DFT-r2SCAN predicts that the tetragonal (P42/nmc) phase of HfO2 doped with Nd on 6.25% of cation sites, with 1.56% of the O sites vacant for charge compensation (unstressed, disorder represented by a single Hf30Nd2O63 quasirandom cell) (remark: not checked against measurements; the tetragonal cell is distorted, and is tetragonal only on average; 4f levels left out) has a computed band gap (counting any defect levels) of 4.79 eV.

HSE06 on r2SCAN+rVV10 geometries gives m-phase HfO2 (P21/c), V dopant at 12.5% of cation sites, compensating cation vacancies at 3.12% of cation sites (unstressed, disorder represented by a single Hf27V4O64 quasirandom cell) (remark: not checked against measurements) a computed band gap (counting any defect levels) of 3.49 eV.

HSE06 on r2SCAN+rVV10 geometries predicts that the tetragonal (P42/nmc) phase of ZrO2 doped with Ba on 3.12% of cation sites, with 1.56% of the O sites vacant for charge compensation (Zr31BaO63 SQS supercell, one configuration, matched to the polar phase's (111) plane at +3% biaxial strain, own lowest-energy orientation) (remark: not checked against measurements; the tetragonal cell is distorted, and is tetragonal only on average) has a computed band gap (counting any defect levels) of 5.24 eV.

DFT-HSE06 predicts that tetragonal (P42/nmc) Hf0.5Zr0.5O2 with Y on 3.12% of the cation sites and Ta on 3.12% of the cation sites (stress-free, one quasi-random Hf15Zr15YTaO64 cell) (remark: not checked against measurements) has a computed band gap (counting any defect levels) of 5.66 eV.

HSE06 on r2SCAN+rVV10 geometries predicts that the tetragonal (P42/nmc) phase of HfO2 doped with Ca on 6.25% of cation sites, with 3.12% of the O sites vacant for charge compensation (Hf30Ca2O62 SQS supercell, one configuration, matched to the polar phase's (111) plane at -2% biaxial strain, own lowest-energy orientation) (remark: not checked against measurements; the tetragonal cell is distorted, and is tetragonal only on average) has a computed band gap (counting any defect levels) of 5.71 eV.

HSE06 on r2SCAN+rVV10 geometries predicts that w-AlN:Sc with Sc at 16.7% of cation sites ((0001) film, equibiaxial strain 0%, one SQS realization (Al40Sc8N48), lowest unconstrained path found for polarization switching in 48 f.u.) has a computed band gap (at the transition state) of 4.77 eV.

HSE06 on r2SCAN+rVV10 geometries gives rutile TiO2 with 1 Y for Ti and 1 interstitial H in 16 formula units (lowest arrangement found, stress-free, space group P1) (remark: not checked against measurements; the rutile cell can't hold a distortion that may lower it) a computed band gap of 3.48 eV.

DFT-PBEsol gives tetragonal ZrO2 (P42/nmc) with cation sites 6.25% occupied by La and O sites 1.56% vacant for compensation and 1.56% vacant uncompensated (unstressed, disorder represented by a single Zr30La2O62 quasirandom cell) (remark: not checked against measurements) a computed band gap (counting any defect levels) of 1.17 eV.

HSE06 on r2SCAN+rVV10 geometries predicts that antipolar o-HfO2 (Pbca) with 12.5% of cation sites occupied by Al and 12.5% by Ta (unstressed, disorder represented by a single Hf24Al4Ta4O64 quasirandom cell) (remark: not checked against measurements) has a computed band gap (counting any defect levels) of 5.09 eV.

HSE06 on r2SCAN+rVV10 geometries gives layered hexagonal (held flat) GaN with Y on 33.3% of the cation sites (clamped to the wurtzite phase's (0001) plane at -1% biaxial strain, one quasi-random Ga32Y16N48 cell) (remark: this method missed its lab check) a computed band gap (counting any defect levels) of 2.69 eV.

HSE06 on r2SCAN+rVV10 geometries predicts that Sc-substituted GaN in the rocksalt structure (Sc cation-site fraction 66.7%) (unstressed, disorder represented by a single Sc32Ga16N48 quasirandom cell) (remark: this method missed its lab check) has a computed band gap (counting any defect levels) of 1.85 eV.

HSE06 on r2SCAN+rVV10 geometries gives w-ZnO:Mg with Mg at 66.7% of cation sites (film orientation (0001), +2% biaxial strain, Mg32Zn16O48 simulation cell, one quasi-random structure) (remark: this method missed its lab check) a computed band gap (counting any defect levels) of 4.02 eV.

DFT-PBEsol predicts that HfO2:Si (9.38 cat%) in the monoclinic P21/c phase (unstressed, disorder represented by a single Hf29Si3O64 quasirandom cell) (remark: not checked against measurements; the monoclinic phase is strongly distorted) has a computed band gap (counting any defect levels) of 4.06 eV.

DFT-PBEsol predicts that m-phase HfO2 (P21/c), Mo dopant at 6.25% of cation sites, compensating cation vacancies at 3.12% of cation sites (unstressed, disorder represented by a single Hf29Mo2O64 quasirandom cell) (remark: not checked against measurements) has a computed band gap (counting any defect levels) of 1.77 eV.

HSE06 on r2SCAN+rVV10 geometries predicts that hexagonal wurtzite AlN with a cation-site Zn fraction of 2.08% and an anion-site O fraction of 2.08% (unstressed, disorder represented by a single Al47ZnN47O quasirandom cell) (remark: this method missed its lab check) has a computed band gap (counting any defect levels) of 5.35 eV.

As measured, Sr4Ti3O10 (I4/mmm) has a band gap of 3.39 eV (film, 49.3 nm, in the basal plane, ellipsometry and reflectivity). HSE06 on r2SCAN+rVV10 geometries predicts that Sr4Ti3O10 (Cmce) (remark: its symmetry isn't settled) has a computed band gap of 3.40 eV.